Compound	Space group	Case	Method	Calculated smallest direct gap [eV]	lab value
F4 Ga1 Tl1	I-4m2	-	HSE06@PBE	5.134	-
rock salt BN	-	-	GW (G0W0@PBE)	6.838	BN (hexagonal (h-BN), P63/mmc): smallest direct gap 6.4 eV (film, 300 K, photocurrent spectroscopy)
Ga6TeS2Se3	P321	-3.6% biaxial strain in the (0001) plane	HSE06@PBE	2.291	-
ordered Ge0.75Si0.25	P3m1	-	r²SCAN	0.343	-
C1 O2	Fddd	-	HSE06@PBE	7.673	-
Ga1 In4 N8 Sc3	P3m1	on the lattice of In4GaAl3N8	r²SCAN	1.395	-
ordered In0.5Ga0.5P	P3m1	+3% uniaxial strain along [11-20], other dimensions held	PBE+D3(BJ)	0.515	unstrained In0.5Ga0.5P (alloy, F-43m): band gap 1.9 eV (298 K, direct, random alloy (disordered Ga/In))
Ba3 O9 Sn1 Ti2	P4/mmm	-	revTPSS	2.020	-
Bi3 In1 Se1 Te5	Cm	-	HSE06@PBE	1.142	-
F1 Sc1 Se3 Zn2	P-6m2	at 8 GPa	rev-vdW-DF2	1.293	-
Hf2 S2 Se4 Zr1	-	2D slab, -1% biaxial strain in its plane	HSE06@PBE	1.533	-
Ba1 Ca1 O6 Ti2	P4/mmm	-2% uniaxial strain along [001]	r²SCANh	3.201	-
Pb6 S2 Se3 Te1	Cm	-	HSE06@PBE	1.071	-
TiSiC2	P3m1	-	r²SCAN	1.689	-
willemite-II Si3N4	-	-4.5% biaxial strain in the (110) plane, other dimensions held	HSE06@PBE	5.566	unstrained Si3N4 (c (cubic), Fd-3m): band gap 4.8 eV
LiPt2InF8	I422	on the lattice of LiNi2InF8	GGA-PBE	1.537	-